DFT results

Q: What does DFT-r2SCAN give for AgInTe2 [P-4m2]?
A: The volume per atom is 34 A^3/atom.
Measurements on AgInTe2 (I-42d) find a volume of 33.02 Å³/atom (diffraction).

Task: estimate the DFT-HSE06 result for Cd1 Pb1 Sr2 Te4 [P2/m, #10].
Answer: calculated band gap E_g 1.6 eV

Task: estimate the DFT-HSE06 result for As2 Ca1 Sr1 Zn1 [Cmc21, #36] (biaxially strained by +1.6% in the (100) plane).
Answer: lattice parameter along the a axis 4.250 angstrom, cell length b 16.93 angstrom, lattice parameter c 7.201 angstrom, crystallographic density D_x 4.395 g/cm3, ⟨d_NN⟩ 2.768 angstrom and shortest As nearest-neighbour distance 2.539 angstrom

Task: estimate the DFT-r2SCAN result for Al1 H6 Na1 Sr1 [F-43m, #216] (under +3% shear between [001] and [110]) (remark: without LO-TO splitting).
Answer: top zone-centre optical mode 1585 cm^-1